formula; space group; experiment; theory; formation energy [eV per atom]
B2 rhodium aluminide; No. 221; formation enthalpy = -212.7 kJ/mol, or -1.102 eV/atom (powder, direct synthesis calorimetry); r2SCAN; -1.18
YTaIr₂Sb₂; No. 31; -; PBEsol; -0.75